Calculations on VNbP2 in No. 44 with DFT-PBE yield a V/N of 15 Å³ per atom.
Calculations on RbSO2F in P21/m with DFT-PBEsol yield a V/N of 19 Å³ per atom. Experimentally, it has a volume of 19.46 Å³/atom (diffraction).
With EAM (force field), we obtain for Al3Pt in No. 221 a V/N of 15 Å³ per atom.
With PBE+D3(BJ), we obtain for Pb3SnI8 in No. 164 a V/N of 41 Å³ per atom.
With DFT-PBEsol, we obtain for HfN in No. 71 a V/N of 11 Å³ per atom. Experimentally, HfN (Fm-3m) has a volume of 11.53 Å³/atom (diffraction).
With EAM (force field), we obtain for Au4Pd in No. 12 a V/N of 17 Å³ per atom.
Calculations on AgCu3Cl4 in No. 215 with DFT-PBEsol yield a V/N of 20 Å³ per atom.
With DFT-PBE, we obtain for NaLiNb2O6 in R3 a V/N of 12 Å³ per atom.
Calculations on ordered GeTe0.25S0.75 in No. 221 with DFT-PBEsol yield a V/N of 21 Å³ per atom.
With DFT-PBE, we obtain for Sn2CuAu in No. 164 a V/N of 21 Å³ per atom.
With DFT-PBE, we obtain for ordered Ta0.25Nb0.75O2 in No. 12 a V/N of 12 Å³ per atom.
With PET-MAD-S 1.6 (machine-learned potential), we obtain for B20 NiSi a V/N of 11 Å³ per atom. Experiment gives NiSi (Pnma) a volume of 12.09 Å³/atom (diffraction).
Calculations on ZrPbS2F2 in No. 99 with DFT (LDA) yield a V/N of 16 Å³ per atom.
Calculations on Fe2Si in No. 164 with MACE-MPA-0 (machine-learned potential) yield a V/N of 11 Å³ per atom.
Calculations on TaZrN2 in No. 164 with PET-OMat-S (machine-learned potential) yield a V/N of 12 Å³ per atom.
Calculations on MgAl in R-3m with PET-OMAD-S (machine-learned potential) yield a V/N of 19 Å³ per atom.
With DFT-PBEsol, we obtain for TlAlPt4P3I3 in No. 156 a V/N of 21 Å³ per atom.
Calculations on NbC in Immm with DFT-PBEsol yield a V/N of 11 Å³ per atom. As measured, NbC (Fm-3m) has a volume of 11.16 Å³/atom (diffraction).
With DFT-PBEsol, we obtain for ScAlN2 in Cm a V/N of 10 Å³ per atom.
Calculations on AgCo in No. 123 with EAM (force field) yield a V/N of 14 Å³ per atom.
Calculations on Sr2HfZrO6 in I4/m with SevenNet-l3i5+D3(BJ) (machine-learned potential) yield a V/N of 14 Å³ per atom.
Calculations on Hf4N3 in No. 69 with PET-OMat-S (machine-learned potential) yield a V/N of 13 Å³ per atom.
With DFT-PBE, we obtain for Ti2AlN in P63/mmc a V/N of 13 Å³ per atom.
With PBE+D3(BJ), we obtain for W2MoS3Se3 in Cm a V/N of 19 Å³ per atom.